Simulation summary

PET-MAD-S 1.6 (machine-learned potential) gives HfTi₂C₃ (P3̄m1) a GH of 98.38 GPa, an aggregate Young's modulus Y (VRH) of 248.0 GPa, an elastic stiffness constant C11 of 248.7 GPa, an elastic stiffness constant C12 of 153.5 GPa, an elastic stiffness constant C13 of 77.65 GPa and an elastic stiffness constant C33 of 452.9 GPa. DFT (r2SCAN) predicts that MoRh₂Al₃ (P4/mmm) has a lowest zone-center optical phonon frequency (negative if imaginary) of 117.7 cm^-1. DSH predicts that Al₂Ga₂PAs₃ (Pmm2) has a computed minimum vertical band gap of 2.177 eV. hybrid DFT (HSE06) gives BiO₂ (bismuth dioxide) (C2/c) (remark: doubtful: this method may have relaxed the cell to another structure than the given one) a computed energy gap of 2.25 eV. In experiments on it, the optical gap is 2.0 eV (at an unstated temperature).